InGaO3 in C2/m, no. 12; PBEsol; volume 11.6 Å³/atom; vs lab value: InGaO3 (P63/mmc): volume 11.42 Å³/atom (diffraction)
graphite (carbon) in P63/mmc, no. 194, ε_biax = +3% in the (0001) plane; rVV10; volume 9.5 Å³/atom; vs lab value: unstrained C (P63/mmc): volume 8.82 Å³/atom (diffraction)